With r²SCAN, we obtain for magnesium nickel hydride (MgNi2H6) (space group Fd-3m, no. 227) a mean atomic volume of 7 Å³/atom.
With r²SCAN, we obtain for GdPt2HgIn6 (space group I4/mmm) a mean atomic volume of 23 Å³/atom.
Calculations on sodium nickel manganese oxide (NaNiMn2O6) (space group C2/m, no. 12) with r²SCAN+U yield a mean atomic volume of 12 Å³/atom.
Calculations on Ba3Ta5O15 (space group P4/mbm) with r²SCAN yield a mean atomic volume of 14 Å³/atom.
Calculations on zirconium platinum beryllium silicide (Zr3Pt3BeSi2) (space group P-62m, no. 189) (spin-paired calculation) with r²SCAN yield a mean atomic volume of 16 Å³/atom.
Calculations on K2SiF6 (space group P-3m1) with r²SCAN0 yield a mean atomic volume of 13 Å³/atom. Experiment gives K2SiF6 (Fm-3m) a volume of 14.99 Å³/atom (diffraction).
Calculations on titanium tungsten carbide (Ti2W3C5) (space group P-6m2, no. 187) (spin-paired calculation) with r²SCAN yield a mean atomic volume of 10 Å³/atom.
With PBE, we obtain for GeIrI (space group Pca21) a mean atomic volume of 22 Å³/atom.
With r²SCAN, we obtain for ZrTi3Ni12 (space group R-3m) a mean atomic volume of 12 Å³/atom.
Calculations on intermetallic ZrNbSn (space group P6_3/mmc, no. 194) with r²SCAN yield a mean atomic volume of 21 Å³/atom.
With r²SCAN, we obtain for NaPF6 (space group Fm-3m, no. 225) a mean atomic volume of 15 Å³/atom. When it is measured, the volume is 13.79 Å³/atom (diffraction).
With r²SCAN, we obtain for potassium manganese copper phosphide (KMn2CuP2) (space group I4/mmm, no. 139) a mean atomic volume of 21 Å³/atom.
With r²SCAN+rVV10, we obtain for MgMnPN3 (space group Cc, no. 9) a mean atomic volume of 11 Å³/atom.
With PBE, we obtain for elpasolite-type Rb2NaAlF6 a mean atomic volume of 15 Å³/atom.
With r²SCAN, we obtain for yttrium tantalum nitride (YTa2N2) (space group P-3m1, no. 164) a mean atomic volume of 14 Å³/atom.
With r²SCAN, we obtain for nickel vanadium fluoride (NiVF4) (space group Cmmm, no. 65) a mean atomic volume of 12 Å³/atom.
Calculations on KAu5 (space group P6/mmm) with r²SCAN yield a mean atomic volume of 21 Å³/atom. In experiments on it, the volume is 20.75 Å³/atom (diffraction).
Calculations on iron gallium molybdenum oxide (Fe2GaMoO6) (space group Pna2_1, no. 33) with r²SCAN+U yield a mean atomic volume of 11 Å³/atom.
Calculations on ruthenium technetium bromide (RuTcBr6) (space group P-31m, no. 162) with r²SCAN+rVV10 yield a mean atomic volume of 27 Å³/atom.
Calculations on K3LaF6 (space group P21/c) with PBE yield a mean atomic volume of 21 Å³/atom.
Calculations on tetragonal double perovskite Ba2HoTaO6 with HSE06 yield a mean atomic volume of 15 Å³/atom.
Calculations on intermetallic LuScPt2In (space group P4/mbm, no. 127) with r²SCAN yield a mean atomic volume of 20 Å³/atom.
With PBE, we obtain for C1b MnAuSn a mean atomic volume of 22 Å³/atom.
With r²SCAN, we obtain for RbNa2BO3 (space group Pmmn, no. 59) a mean atomic volume of 15 Å³/atom. As measured, RbNa2BO3 (Pmmn) has a volume of 13.81 Å³/atom (diffraction).